Calculated properties

[r2SCAN+SOC] Hf4In2N7Sc (space group C2/m, No. 12): electronic density of states near the Fermi level (within about 0.4 eV) = 0.161 states/eV per atom
[GGA-PBEsol] Ca2Pd3Sb2 (space group C2/m, No. 12), (100) facet, slab thickness = 9.9 Å: electronic density of states near the Fermi level (within about 0.2 eV) = 0.541 states/eV per atom
[r²SCAN] Pd2Sc3Zr (space group P4/mmm, No. 123), (101) facet, slab thickness = 12.6 Å: E_vac − EF = 3.8 eV
[HISS] PdPtNi3 (space group Pm) (remark: doubtful: the cells may be in different spin or electronic states, so their differences needn't come from the stated change): total magnetic moment per atom = 0.7 μB per atom
[GGA-PBEsol] AlO6Sc2V (space group R3, No. 146): electronic density of states near the Fermi level (within about 0.4 eV) = 0.376 states/eV per atom, degree of spin polarisation around EF = 99.98 %, Voigt–Reuss–Hill shear modulus = 79.64 GPa, modulus of elasticity (Hill average) = 210.8 GPa, C11 = 344.3 GPa, C12 = 184.5 GPa
[GGA-PBEsol] K2H2MnOF5 (space group P21/m) (remark: not the ground state): maximum spin magnetic moment on a single atom = 3.323 μB
[rVV10] Ge3Mn5 (space group Im-3m, No. 229): cell volume per atom = 12 Å³/atom
[r²SCAN] F5MnRb2 (space group P4/mmm, No. 123): maximum spin magnetic moment on a single atom = 3.409 μB; vs measured: ordered moment 3.3 μB (for Mn, neutron powder diffraction)
[r2SCAN+rVV10] Pt2S3 (space group R-3m, No. 166), neutral platinum vacancy (V_Pt) (3-fold site), 40-atom simulation cell: electronic density of states near the Fermi level (within about 0.4 eV) = 0.234 states/eV per atom
[TM] Ca4BiTe2Br (space group Cccm): median photon energy of the optical transitions = 4.088 eV
[GGA-PBEsol] Pt9Ti2Zr (space group P-3m1, No. 164): ΔHf = -0.9 eV atom⁻¹
[r2SCAN-L] Cu2GeSe3 (space group P31m, No. 157): electronic density of states near the Fermi level (within about 0.4 eV) = 0.478 states/eV per atom
[HSE] SrMg2H6 (space group P4/mmm), neutral Mg vacancy, 72-atom cell (remark: doubtful: the moment doesn't fit the electron count, so bands are partly filled on this k-mesh): computed largest energy gap near the Fermi level = 1.788 eV, computed highest occupied to lowest unoccupied eigenvalue gap = 0.000 eV, total spin moment per cell = 1 μB, maximum spin magnetic moment on a single atom = 0.347 μB
[OFR2] Co2Ga2Ge (space group P-3m1, No. 164), (10-10) facet, slab thickness = 13.7 Å: electronic density of states near the Fermi level (within about 0.2 eV) = 0.766 states/eV per atom
[LDA] MgMnSc2 (space group P4/mmm, No. 123): electronic density of states near the Fermi level (within about 0.2 eV) = 1.053 states/eV per atom, mean Fermi speed = 2.313 10⁵ m/s, degree of spin polarisation around EF = -44.22 %, maximum spin magnetic moment on a single atom = 0.872 μB
[OFR2] Ag4Al3Ca2Mg (space group P-4m2, No. 115), gallium replacing magnesium (Ga_Mg), sublattice concentration 1/4: electronic density of states near the Fermi level (within about 0.4 eV) = 0.507 states/eV per atom
[BEEF-vdW] Cu4Pt3 (space group I4/mmm, No. 139), (100) facet, slab thickness = 4.1 Å (remark: doubtful: it includes the strain energy of another functional's geometry): surface energy per unit area = 1.6 J/m2
[r²SCAN] Mo8Pt3W (space group P2/m, No. 10), neutral molybdenum vacancy (V_Mo) (site 4 of 5), 24-atom simulation cell: electronic density of states near the Fermi level (within about 0.4 eV) = 0.850 states/eV per atom
[GGA-PBEsol] BaMnS4Y (space group P2_1/m, No. 11), potassium replacing barium (K_Ba), sublattice concentration 1/4: electronic density of states near the Fermi level (within about 0.4 eV) = 0.314 states/eV per atom, degree of spin polarisation around EF = 94.63 %, total spin moment per cell = 15 μB, maximum spin magnetic moment on a single atom = 3.010 μB
[GGA-PBEsol] Mo5NbPt2 (space group P-4m2, No. 115), zinc replacing platinum (Zn_Pt), sublattice concentration 1/8: electronic density of states near the Fermi level (within about 0.4 eV) = 0.972 states/eV per atom
[r²SCAN] Cu2MgY (space group Fm-3m, No. 225), scandium replacing yttrium (Sc_Y), sublattice concentration 1/8: lattice parameter a = 6.585 Å, average distance from the impurity site to the 8 nearest atoms = 2.721 Å, ΔV/V (per-atom volumes) = -1.404 %
[HSE] Ca2HN (space group Fd-3m, No. 227), neutral nitrogen vacancy (V_N), vs. pure elements, 32 atoms/cell (remark: doubtful: it includes the strain energy of another functional's geometry): energy of formation = 3.1 eV
[HSE] perovskite KVF3 (space group Pm-3m), neutral F vacancy, 40-atom cell (remark: not the ground state): computed largest energy gap near the Fermi level = 2.143 eV, computed highest occupied to lowest unoccupied eigenvalue gap = 2.143 eV, total spin moment per cell = 25 μB, maximum spin magnetic moment on a single atom = 2.483 μB
[HISS] AgF8GaNi2 (space group Cmmm, No. 65), (010) facet, slab thickness = 10.1 Å: maximum spin magnetic moment on a single atom = 1.819 μB
[r2SCAN+rVV10] B1 PbTe, rhenium replacing lead (Re_Pb), dopant: Re, 12.5% (remark: doubtful: the moment doesn't fit the electron count, so bands are partly filled on this k-mesh): computed highest occupied to lowest unoccupied eigenvalue gap = 0.000 eV
[MS-PBEl] I6InRbTlY (space group R3, No. 146): cell volume per atom = 52 Å³/atom
[GGA-PBEsol] C3FeLa3 (space group Cmcm, No. 63): lattice parameter a = 8.639 Å, lattice parameter b = 10.59 Å, lattice parameter c = 5.435 Å, D_calc = 6.796 g/cm^3, average nearest-neighbor distance = 2.111 Å, min. internuclear distance = 1.771 Å
[r2SCAN+rVV10] Ba6Ni2O7Si (space group P1, No. 1), distant dopant pair: total spin moment per cell = 6 μB, maximum spin magnetic moment on a single atom = 1.405 μB
[TM] Pb2HfRuO6 (space group I4/m) (remark: doubtful: it includes the strain energy of another functional's geometry): ΔHf = -1.9 eV atom⁻¹
[SevenNet-l3i5 (machine-learned potential)] CuIn4Pd2 (space group R-3m, No. 166): minimum optical phonon frequency ω_min at the Γ point (imaginary modes negative) = 45.70 cm^-1
[BEEF-vdW] BaCu2InS4 (space group I-42m, No. 121), aluminum replacing indium (Al_In), sublattice concentration 1/4: electronic density of states near the Fermi level (within about 0.4 eV) = 0.372 states/eV per atom
[WC] Fe2TlSe2 (space group I4/mmm), Co substituting for Fe, 1 in 10 (remark: doubtful: it includes the strain energy of another functional's geometry): substitution energy E_sub = 0.2 eV